Calculated properties

We ran DFT (LDA) on Mn2AlB2 MAB phase in Cmmm and found that its DOS within ~0.2 eV of E_F is 0.621 states/eV per atom, its spin polarization around the Fermi energy is 18.29 % and its largest local magnetic moment (spin contribution) is 0.297 μ_B. As measured, Mn2AlB2 (Cmmm) has an ordered moment of 0.71 μB (for Mn, at 1.6 K, by neutron diffraction).
We ran PBE+D3(BJ) on TiPt2Se6 in P-3m1 (+2.4% biaxial strain in the (0001) plane, other dimensions held) and found that its mean nearest-neighbour distance is 2.557 angstrom, its shortest Ti–X distance (X in the first shell) is 2.615 angstrom and its d_max from Ti to its first coordination shell is 2.615 angstrom.
When InGa in R-3m is calculated with LAK (remark: doubtful: it includes the strain energy of another functional's geometry), the energy per atom referenced to the C2/m structure is 20.63 meV atom⁻¹.
We ran PET-MAD-S 1.6 (machine-learned potential) on TiV2NbSi4 in Pmm2 and found that its mean atomic volume is 14.2 Å3/atom.
When AgCuO in Cmme is calculated with DFT-HSE06 (remark: doubtful: the step to a band edge, which was taken from another method's bands, may not hold here), the calculated band-gap energy is 1.57 eV.
We ran WC on Ta2InC in P6_3/mmc and found that its DOS within ~0.2 eV of E_F is 0.427 states/eV per atom.
We ran optB88-vdW on NbWMo in Fmm2 (+1.2% biaxial strain in the (001) plane) and found that its calculated band-gap energy is 0.00 eV.
When η-AuSn4 in Ccce (-0.8% (010) biaxial strain) is calculated with WC, the DOS within ~0.2 eV of E_F is 0.458 states/eV per atom.
We ran LAK on double perovskite Ba2YNbO6 ((111) biaxial strain, ε_∥ = +2%, ε_⊥ = 0) (remark: doubtful: the result may have an error that comes from the set-up or the analysis) and found that its harmonic average of the effective mass of holes over crystal directions is 1.610 m_e.
We ran PET-OMat-S (machine-learned potential) on Hf2CH in R-3m and found that its mean atomic volume is 12.3 Å3/atom.
When Cr3MnSe4 in P2/m (+1.2% uniaxial strain along [100]) is calculated with DFT-PBE, the magnetic moment per atom is 0.09 Bohr magnetons per atom.
We ran DFT (LDA) on VTiO4 in Cmmm (at the lattice parameters of GeTiO4) and found that its calculated band-gap energy is 0.00 eV.
When Mg2SnSiN4 in C2 (+3.6% (001) biaxial strain) is calculated with DFT-PBE, the calculated direct band gap is 1.759 eV.
When MgZnGeSb2 in P-6m2 is calculated with DFT-PBEsol, the ΔE_f is 0.03 eV atom⁻¹.
We ran rigid-ion Morse (force field) on BaAl2SnO6 in I-42m and found that its lowest ω_opt(Γ) (< 0 if imaginary) is -154.1 cm-1.
We ran DFT-PBE on MnCoAlSi in F-43m (under uniaxial strain of +0.75% in the [111] direction) (remark: without LO-TO splitting) and found that its top zone-centre optical mode is 367 cm-1.